DFT results

C18H10S4 (P-1)
functional: B3PW91
calculated lowest direct band-gap energy E_dir: 2.096 eV

LaRuSi2 (Cmcm), same cell size and shape as LaFeSi2
functional: HSE
calculated band gap: 0.00 eV

Y3Lu3Ta2O14 (C2), sheared by +2.4% between the [010] and [001] axes
functional: MACE-MPA-0 (machine-learned potential)
energy relative to the unstrained structure: 2.305 meV atom⁻¹
shear stress component: 2.315 GPa

K2O (R-3m)
functional: GGA-PBEsol
calculated density: 2.023 g cm⁻³
mean NN distance: 2.641 Å
unit-cell edge length a: 4.210 Å
lattice parameter c: 30.22 Å
average distance from the K site to its 3 nearest neighbors: 2.648 Å
observed: K2O (cubic, Fm-3m): density 2.32 g/cm³ (293 K, listed as specific gravity)

PbZn2Se2Te (Immm)
functional: PET-OMAD-S (machine-learned potential)
volume per atom: 23.6 Å^3/atom

Al2RuCu2 (I4/mmm)
functional: MACE-MPA-0 (machine-learned potential)
G_H: 86.41 GPa
VRH-averaged elastic modulus E: 218.6 GPa
C11: 259.3 GPa
C12: 114.8 GPa
C13: 106.7 GPa
C33: 223.0 GPa

MgHg2Te3 (Cc)
functional: r²SCAN
volume per atom: 34.9 Å^3/atom

Hf2Nb5 (I4/mmm)
functional: MS-B86bl
average DOS within approximately ±0.2 eV of the Fermi level: 1.479 states/eV per atom

AgInS2 (R-3m), at 8 GPa
functional: HSE
unit-cell edge length a: 3.685 Å
lattice parameter c: 18.72 Å
calculated density: 6.489 g cm⁻³
mean NN distance: 2.612 Å
d_min(S–first shell): 2.586 Å
distance from S to its farthest first-shell neighbor: 2.693 Å
observed: AgInS2 (chalcopyrite, I-42d) at ambient pressure: density 5 g/cm³ (low-temperature form); AgInS2 (R-3m) at ambient pressure: a = 3.772, c = 19.349 Å (293 K, synchrotron powder X-ray diffraction)

Sr2Au6In (Fm-3m), at 0.5 GPa
functional: SCAN
remark: doubtful
average DOS within approximately ±0.2 eV of the Fermi level: 0.219 states/eV per atom

ordered Sn0.1Ge0.1Si0.8 (Imm2)
functional: PBE0
calculated band gap: 1.51 eV

CrSbF6 (R-3)
functional: MVS
maximum local spin moment: 2.886 μB

Zr5Mo2 (I4/mmm), on the lattice of Nb5Mo2
functional: HSE03
calculated band gap: 0.00 eV

RbSbV2O6 (I-42m), at 9 GPa
functional: WC
calculated band gap: 0.00 eV

MnAu3Ga (P21/m)
functional: r²SCAN
calculated density: 14.27 g cm⁻³
mean NN distance: 2.754 Å
unit-cell edge length a: 4.830 Å
b: 4.774 Å
lattice parameter c: 7.601 Å
interaxial angle β in the conventional cell: 108.1 deg

C7H7ClO4 (P-1)
functional: rVV10
remark: doubtful
hole effective mass (harmonic mean over directions): 5.145 m_e

Sc6Zn5Si (Cmmm)
functional: GGA-PBEsol
volume per atom: 17.8 Å^3/atom

C18H12F4 (P-1), +2% uniaxial strain along [010]
functional: r²SCAN+D3(BJ)
remark: doubtful
hole effective mass (harmonic mean over directions): 0.571 m_e

Cd2TeSO8 (P-4m2), at 1 GPa
functional: r²SCAN
remark: doubtful: the cell may not be fully relaxed
CBM effective mass: 0.51 m_e

KHSe (P21/m)
functional: r²SCAN
remark: doubtful: it relaxed to a cell whose proportions differ from the given one's by over 8%
CBM effective mass: 0.37 m_e

PtTlSe (C2/m)
functional: GGA-PBEsol
remark: without LO-TO splitting
maximum zone-center phonon frequency (no LO-TO splitting): 224 cm^-1

V7Co (I4/mmm)
functional: r²SCAN
bulk modulus K: 207 GPa

Ba2YNbO6 (Fm-3m)
functional: PET-OMAD-S (machine-learned potential)
volume per atom: 14.9 Å^3/atom
observed: volume 14.99 Å³/atom (diffraction)

beta-Ga2O3 (C2/m)
functional: PBE0@PBE
calculated band gap: 4.72 eV
observed: band gap 4.9 eV (direct)